DFT results

r2SCAN gives fcc Zr2Ni an elastic shear modulus of 28 GPa and an elastic modulus (E) of 78 GPa. In experiments on Zr2Ni (I4/mcm), the Young's modulus is 76.82 GPa (polycrystal, film, nanoindentation).
PBEsol gives intermetallic IrZn5 (P3m1) an elastic shear modulus of 52 GPa and an elastic modulus (E) of 136 GPa.
r2SCAN+U predicts that Mo2O5 (Pmmn) has an elastic shear modulus of 46 GPa and an elastic modulus (E) of 122 GPa.
r2SCAN gives the barium rhenium oxide Ba2Re2O9 (Pnma) an elastic shear modulus of 16 GPa and an elastic modulus (E) of 40 GPa.